Relaxed structures from a DFT study of Ni on In's site in InP (F-43m)

They can include metastable forms, forms that only their symmetry keeps from distorting, and reference structures, such as a clean host or a free molecule. Many lattices were held, and may come from another functional.

A supercell with the defect (31 In, 1 Ni and 32 P atoms, charge -1, net moment 2 μB), relaxed in r2SCAN:
64
Lattice="0 11.8937 0 -11.8937 0 0 0 0 11.8937" pbc="T T T"
In -8.994 2.893 0.03
In -11.888 5.945 0.005
In -5.954 5.956 0.004
In -2.89 8.997 0.03
In -5.942 11.891 0.005
P -10.553 1.289 1.341
P -1.286 10.555 1.341
P -4.44 1.483 1.481
P -7.456 4.43 1.472
P -1.482 4.442 1.48
P -10.4 7.432 1.494
P -4.428 7.458 1.472
P -7.43 10.402 1.493
In -8.972 0.014 2.921
In -11.864 2.893 2.899
In -0.012 8.974 2.921
In -2.89 11.866 2.899
In -5.945 2.961 2.963
In -8.92 5.933 2.974
In -2.959 5.947 2.963
In -5.93 8.923 2.973
P -7.453 1.476 4.44
P -10.422 4.43 4.438
P -1.474 7.455 4.44
P -4.428 10.425 4.438
P -1.479 1.482 4.453
P -4.461 4.463 4.45
P -7.431 7.435 4.462
P -10.4 10.402 4.463
In -8.931 2.961 5.949
In -2.969 2.972 5.938
In -5.945 5.947 5.949
In -11.89 5.956 5.94
In -2.959 8.932 5.948
In -5.953 11.892 5.94
In -8.92 8.923 5.963
In -11.888 11.891 5.951
P -4.46 1.489 7.434
P -7.444 4.463 7.433
P -1.486 4.463 7.434
P -4.46 7.445 7.433
P -10.413 1.484 7.454
P -10.422 7.458 7.466
P -7.456 10.425 7.466
P -1.482 10.415 7.453
In -5.956 2.972 8.925
In -8.931 5.947 8.935
In -2.969 5.959 8.925
In -5.946 8.932 8.934
In -2.938 0.042 8.955
In -0.041 2.94 8.956
In -11.864 8.997 9.002
In -8.995 11.866 9.004
P -7.441 1.482 10.415
P -10.413 4.442 10.412
P -4.46 4.463 10.408
P -1.479 7.444 10.415
P -7.454 7.455 10.42
P -4.44 10.415 10.412
P -1.391 1.393 10.503
P -10.553 10.555 10.607
Ni -0.053 0.055 11.841
In -2.938 2.94 11.853
In -8.972 8.974 11.882

A supercell with the defect (107 In, 1 Ni and 108 P atoms, charge -1, net moment 2 μB), relaxed in r2SCAN:
216
Lattice="0 17.8406 0 -17.8406 0 0 0 0 17.8406" pbc="T T T"
In -5.928 -0.002 0.002
In -14.926 2.915 0.016
In -8.918 2.969 -0.001
In -11.91 5.93 0
In -14.871 8.922 -0.002
In -8.923 8.917 -0.001
In -2.967 8.921 -0.001
In -5.938 11.903 0.004
In -0.001 11.912 0.002
In -8.919 14.873 -0.001
In -2.93 14.91 0.045
Ni -0.049 17.791 0.05
P -16.506 1.334 1.281
P -1.382 16.457 1.383
P -10.41 1.486 1.484
P -4.435 1.477 1.483
P -13.406 4.434 1.471
P -1.479 4.445 1.479
P -7.426 4.454 1.485
P -16.354 7.431 1.484
P -10.415 7.425 1.482
P -4.454 7.429 1.484
P -13.386 10.414 1.485
P -7.433 10.407 1.483
P -1.486 10.412 1.486
P -16.363 13.404 1.483
P -10.411 13.387 1.484
P -4.45 13.39 1.486
P -13.395 16.361 1.479
P -7.428 16.354 1.486
In -14.954 0.028 2.882
In -17.812 2.887 2.882
In -0.044 14.909 2.931
In -2.93 17.796 2.93
In -8.919 0.001 2.967
In -11.91 2.968 2.966
In -5.927 2.962 2.961
In -14.872 5.93 2.966
In -8.92 5.94 2.967
In -2.962 5.932 2.962
In -11.9 8.919 2.967
In -5.946 8.915 2.969
In 0.001 8.921 2.967
In -14.878 11.912 2.961
In -8.925 11.895 2.969
In -2.975 11.898 2.976
In -11.908 14.878 2.962
In -5.942 14.865 2.976
P -13.423 1.471 4.416
P -1.483 1.478 4.436
P -16.37 4.418 4.416
P -16.363 16.357 4.436
P -7.427 1.486 4.454
P -10.412 4.453 4.453
P -4.456 4.458 4.456
P -13.387 7.428 4.453
P -7.435 7.429 4.458
P -1.484 7.429 4.454
P -16.354 10.413 4.454
P -10.411 10.406 4.458
P -4.461 10.402 4.461
P -13.383 13.385 4.456
P -7.438 13.379 4.461
P -1.486 13.389 4.451
P -10.411 16.356 4.454
P -4.45 16.354 4.451
In -11.92 0.003 5.919
In -14.874 2.967 5.927
In -8.92 2.968 5.94
In -2.96 2.962 5.928
In -17.837 5.921 5.919
In -11.896 5.943 5.941
In -5.943 5.941 5.944
In -14.872 8.92 5.94
In -8.922 8.918 5.944
In -2.969 8.915 5.946
In -11.899 11.897 5.944
In -5.947 11.893 5.948
In -0.003 11.902 5.938
In -14.878 14.88 5.928
In -8.925 14.872 5.946
In -2.975 14.865 5.943
In -5.937 17.837 5.938
In -0.001 17.839 5.929
P -16.356 1.484 7.427
P -10.416 1.48 7.42
P -4.454 1.486 7.427
P -13.386 4.454 7.424
P -7.432 4.454 7.432
P -1.484 4.454 7.427
P -16.36 7.424 7.42
P -10.409 7.431 7.432
P -4.458 7.429 7.435
P -13.386 10.408 7.432
P -7.435 10.405 7.436
P -1.483 10.407 7.434
P -16.354 13.387 7.428
P -10.411 13.383 7.435
P -4.461 13.379 7.438
P -13.386 16.356 7.427
P -7.433 16.357 7.433
P -1.486 16.354 7.429
In -14.871 0.002 8.918
In -8.923 0.001 8.924
In -2.967 0.001 8.919
In -17.839 2.969 8.918
In -11.895 2.97 8.914
In -5.94 2.968 8.92
In -14.87 5.945 8.914
In -8.918 5.944 8.919
In -2.967 5.94 8.921
In -17.839 8.917 8.924
In -11.896 8.922 8.919
In -5.944 8.918 8.922
In -14.872 11.9 8.92
In -8.922 11.897 8.922
In -2.968 11.894 8.925
In -11.9 14.874 8.921
In -5.946 14.872 8.925
In 0.001 14.873 8.92
P -13.38 1.487 10.405
P -7.42 1.48 10.416
P -1.484 1.486 10.409
P -16.352 4.459 10.405
P -10.405 4.457 10.405
P -4.453 4.453 10.412
P -13.383 7.435 10.405
P -7.431 7.431 10.409
P -1.481 7.425 10.415
P -16.36 10.42 10.416
P -10.409 10.409 10.409
P -4.458 10.406 10.412
P -13.387 13.387 10.412
P -7.435 13.383 10.412
P -1.484 13.387 10.411
P -16.354 16.357 10.41
P -10.415 16.359 10.415
P -4.454 16.356 10.411
In -17.836 0.005 11.908
In -11.91 0 11.911
In -5.919 0.003 11.92
In -14.87 2.97 11.899
In -8.914 2.97 11.895
In -2.965 2.968 11.91
In -11.893 5.947 11.893
In -5.94 5.944 11.897
In 0.001 5.93 11.91
In -14.87 8.927 11.895
In -8.918 8.922 11.897
In -2.967 8.92 11.9
In -17.837 11.922 11.92
In -11.896 11.9 11.897
In -5.943 11.897 11.9
In -14.872 14.875 11.911
In -8.921 14.874 11.9
In -2.962 14.878 11.908
P -16.349 1.492 13.386
P -10.405 1.487 13.381
P -4.416 1.471 13.423
P -1.471 4.435 13.405
P -13.378 4.462 13.378
P -7.424 4.454 13.386
P -16.352 7.435 13.381
P -10.405 7.435 13.384
P -4.453 7.429 13.387
P -13.386 10.416 13.386
P -7.432 10.408 13.386
P -1.484 10.414 13.386
P -16.37 13.424 13.423
P -10.412 13.387 13.387
P -4.456 13.385 13.383
P -13.406 16.369 13.406
P -7.426 16.356 13.386
P -1.479 16.361 13.395
In -8.918 0.001 14.872
In -0.016 2.916 14.925
In -11.898 2.97 14.871
In -5.927 2.967 14.874
In -14.87 5.942 14.871
In -8.914 5.945 14.871
In -2.965 5.93 14.872
In -17.839 8.922 14.872
In -11.895 8.926 14.871
In -5.94 8.92 14.873
In -14.874 11.913 14.874
In -8.92 11.901 14.873
In -2.96 11.913 14.879
In -11.911 14.875 14.873
In -5.927 14.88 14.879
In -14.926 17.825 14.926
In -2.881 0.028 14.954
In -17.812 14.959 14.954
P -13.386 1.492 16.349
P -16.349 4.455 16.349
P -7.426 1.484 16.356
P -4.416 4.418 16.37
P -10.405 4.459 16.353
P -13.38 7.435 16.353
P -7.42 7.424 16.361
P -1.484 7.431 16.354
P -16.356 10.414 16.356
P -10.416 10.42 16.361
P -4.454 10.413 16.354
P -13.423 13.424 16.37
P -7.427 13.387 16.354
P -1.483 13.405 16.363
P -10.41 16.357 16.354
P -4.435 16.357 16.363
P -1.28 1.335 16.506
P -16.506 16.56 16.506
In -11.908 0.005 17.836
In -2.881 2.887 17.813
In -17.836 5.933 17.836
In -5.919 5.92 17.837
In -11.92 11.921 17.837
In -14.953 14.959 17.813

A supercell with the defect (31 In, 1 Ni and 32 P atoms, charge -1, net moment 2 μB), relaxed in HSE06 with r2SCAN's correction to the forces for the k-mesh:
64
Lattice="0 11.8446 0 -11.8446 0 0 0 0 11.8446" pbc="T T T"
In -8.942 2.875 0.046
In -5.926 5.938 0.006
In 0.001 5.91 0.012
In -8.894 8.893 0.006
In -2.867 8.974 0.019
In -5.92 11.832 0.012
P -1.268 10.54 1.304
P -10.446 1.284 1.412
P -4.44 1.479 1.486
P -7.418 4.418 1.472
P -1.478 4.411 1.477
P -10.352 7.386 1.492
P -4.391 7.433 1.459
P -7.383 10.344 1.5
In -11.811 2.876 2.902
In -11.838 8.965 2.879
In -2.867 11.825 2.871
In -5.927 2.951 2.966
In -8.884 5.902 2.974
In -2.937 5.925 2.952
In -5.887 8.876 2.969
In -8.894 11.839 2.951
P -7.417 1.477 4.444
P -1.472 1.471 4.441
P -10.379 4.408 4.43
P -4.436 4.45 4.431
P -7.394 7.4 4.445
P -1.451 7.444 4.4
P -4.392 10.385 4.412
P -10.352 10.353 4.457
In -8.909 2.938 5.944
In -2.957 2.959 5.913
In -11.841 5.937 5.908
In -5.922 5.915 5.929
In -8.884 8.872 5.944
In -2.938 8.891 5.918
In -5.926 11.839 5.907
In 0.001 11.832 5.935
P -10.38 1.463 7.444
P -4.465 1.491 7.381
P -7.421 4.441 7.403
P -1.477 4.447 7.398
P -10.379 7.416 7.437
P -4.436 7.413 7.394
P -7.418 10.374 7.427
P -1.478 10.366 7.432
In -2.989 0.028 8.882
In -0.068 2.914 8.93
In -5.942 2.957 8.887
In -8.909 5.901 8.906
In -2.957 5.932 8.886
In -5.928 8.878 8.893
In -11.812 8.943 8.968
In -8.943 11.798 8.971
P -1.536 1.427 10.416
P -7.407 1.469 10.376
P -10.38 4.4 10.381
P -4.465 4.464 10.353
P -7.417 7.4 10.367
P -1.472 7.405 10.373
P -4.44 10.358 10.365
P -10.447 10.432 10.561
Ni -11.833 0.142 11.704
In -2.989 2.961 11.816

A supercell with the defect (31 In, 1 Ni and 32 P atoms, charge -1, net moment 2 μB), relaxed in PBEsol with r2SCAN's correction to the forces for the k-mesh:
64
Lattice="0 11.8636 0 -11.8636 0 0 0 0 11.8636" pbc="T T T"
In -8.973 2.877 0.04
In -11.857 5.924 0.006
In -5.935 5.937 0.014
In -2.87 8.992 0.045
In -5.93 11.86 0.003
P -10.543 1.261 1.308
P -1.237 10.604 1.259
P -4.433 1.476 1.482
P -7.438 4.42 1.471
P -1.477 4.426 1.476
P -10.377 7.421 1.486
P -4.409 7.446 1.463
P -7.414 10.376 1.487
In -8.951 0.017 2.914
In -11.833 2.872 2.889
In -0.03 8.985 2.878
In -2.87 11.818 2.872
In -5.933 2.954 2.964
In -8.903 5.919 2.97
In -2.951 5.935 2.958
In -5.915 8.897 2.967
P -7.435 1.473 4.436
P -1.475 1.469 4.435
P -10.399 4.416 4.426
P -4.443 4.452 4.44
P -7.411 7.416 4.449
P -1.459 7.45 4.413
P -10.378 10.377 4.442
P -4.409 10.401 4.418
In -8.918 2.948 5.943
In -2.958 2.959 5.925
In -5.931 5.927 5.937
In -0.008 5.937 5.927
In -8.903 8.896 5.945
In -2.952 8.905 5.927
In -11.857 11.858 5.939
In -5.936 11.85 5.928
P -10.391 1.474 7.447
P -4.443 1.481 7.417
P -7.425 4.448 7.415
P -1.475 4.436 7.428
P -10.399 7.438 7.447
P -4.443 7.423 7.412
P -7.439 10.394 7.445
P -1.477 10.387 7.437
In -2.932 0.033 8.946
In -5.94 2.959 8.904
In -8.918 5.921 8.915
In -2.958 5.939 8.905
In -5.934 8.899 8.909
In -0.062 2.892 8.971
In -11.834 8.975 8.99
In -8.975 11.823 8.989
P -7.424 1.477 10.387
P -10.392 4.417 10.388
P -4.443 4.447 10.383
P -7.435 7.427 10.39
P -1.475 7.429 10.395
P -4.433 10.381 10.387
P -1.37 1.321 10.541
P -10.545 10.554 10.604
Ni -11.86 0.057 11.807
In -2.932 2.917 11.83
In -8.951 8.949 11.846
